Simulation summary

Calculations on SnSi5C6 (#115) with PBEsol yield a bulk modulus of 205 GPa.
Calculations on SrCdZn2Sn (Imm2) with PBEsol yield a longitudinal speed of sound in a polycrystal of 3.546 km/s, a transverse speed of sound in a polycrystal of 1.885 km/s and an elastic Debye temperature of 220.8 K.
Calculations on ScPt2Zn3 (#191) with WC yield a density of states within about 0.2 eV of the Fermi level of 0.544 states/eV per atom.
Calculations on NbPO5 (#129) (biaxially strained by -0.8% in the (100) plane) with SevenNet-0+D3(BJ) (machine-learned potential) yield an energy relative to the unstrained cell of 1.180 meV/atom and a mean in-plane stress, positive in tension of -1.963 GPa.
Calculations on Ga3N2As (#156) (biaxially strained by -2% in the (10-10) plane) with r²SCAN yield a lattice constant c of 16.82 Å, a density of 6.047 g/cm³, a mean distance to the nearest neighbour of 2.029 Å, a shortest distance from As to its first shell of neighbours of 2.276 Å, a longest distance from As to its first shell of neighbours of 2.421 Å and a strain normal to the (10-10) plane of 1.430 %.
Calculations on ScSbO4 (#14) with HSE12 yield a computed band gap of 4.53 eV.
Calculations on Cs2CdZrO4 (#82) with LDA (remark: without LO-TO splitting) yield a highest zone-center phonon frequency of 752 cm-1.
Calculations on Ti3Mn2Fe (#123) (ε_biax = +3% in the (001) plane, all other strains zero) with PBEsol yield a density of states within about 0.2 eV of the Fermi level of 0.817 states/eV per atom, a spin polarisation near the Fermi level of -50.02 %, a largest spin moment on one atom of 0.925 μB, an energy relative to the unstrained cell of 30.07 meV/atom and a mean in-plane stress, positive in tension of 11.98 GPa.
With HSE06, we obtain for SnGeSTe (R3m) (remark: doubtful: the k-points may have missed a band edge, or a crossing of bands) a computed smallest direct gap of 0.419 eV.
Calculations on CaMg2Hg2 (#139) with r²SCAN yield a volume of 24.7 Å³/atom.
With r2SCAN+rVV10, we obtain for ordered GaSi0.75Ge0.25Te (#8) a hole mass (harmonic mean over directions) of 0.233 m_e, a highest zone-centre vibration of the computed cell of 448.2 cm⁻¹ and an energy of mixing from GaGeTe and GaSiTe in the R-3m structure of 0.634 meV/atom.
With LDA, we obtain for anti-CdI2-type Ti2O (P-3m1) (+1% uniaxial strain along [1-100]) (remark: without LO-TO splitting) a highest zone-center phonon frequency of 527 cm-1.
With PBEsol+DMFT, we obtain for Cu2Sb-type MnAlGe (#129) a largest lasting moment of a d shell in the paramagnet of 2.120 μB and a largest instantaneous moment of a d shell of 2.689 μB.
Calculations on In2TiAlSb2P2 (#1) with PBEsol yield a formation energy of -0.13 eV/atom.
Calculations on Ba3SnS4O (R3m) with PBEsol (remark: doubtful: two programs disagree under PBEsol; without LO-TO splitting) yield a highest zone-center phonon frequency of 562 cm-1.
With M06-2X, we obtain for InBi (#136) (remark: doubtful: the run may have ended in a false, metastable or unconverged electronic or spin state) a computed smallest direct gap of 1.085 eV.
With PET-MAD-S 1.6 (machine-learned potential), we obtain for LaRu2GeP (#107) a formation energy of -0.98 eV/atom.
Calculations on hcp Fe ([0001], [1-100] shear strain component = +2.25%) with PBEsol+DMFT yield a largest lasting moment of a d shell in the paramagnet of 0.331 μB, a largest instantaneous moment of a d shell of 1.855 μB and a mass enhancement of the quasiparticles of 1.540.
With r²SCAN, we obtain for PdAl2 (#189) a density of 5.930 g/cm³, a mean distance to the nearest neighbour of 2.604 Å, a lattice constant a of 7.219 Å, a lattice constant c of 2.985 Å and a mean distance from the Pd site to its 11 nearest neighbours of 2.712 Å.
With HSE06, we obtain for SrCaAu2Sn2 (P-3m1) a computed band gap of 0.00 eV.
With HSE06, we obtain for Cu2GaIn3 (P-4m2) a bulk modulus of 66 GPa.
Calculations on Nb3Ge (#221) with PET-MAD-S 1.6 (machine-learned potential) yield a volume of 17.2 Å³/atom. When Nb3Ge (Pm-3n) is measured, the volume is 17.25 Å³/atom (diffraction).
With PBEsol, we obtain for AuBi (#63) a volume of 25.4 Å³/atom.
With HSE06, we obtain for CsIF6 (#148) a computed smallest direct gap of 5.100 eV.